Simulation summary

## rock-salt NaF (space group Fm-3m)
rVV10 results
remark: without LO-TO splitting
highest zone-center phonon frequency: 255 cm⁻¹
experiment: highest zone-centre phonon = 250.5 cm⁻¹

## Mg₂Si (space group #225)
BLYP results
remark: without LO-TO splitting
highest zone-center phonon frequency: 250 cm⁻¹
experiment: highest zone-centre phonon = 266.9 cm⁻¹ (300 K, infrared-active TO mode)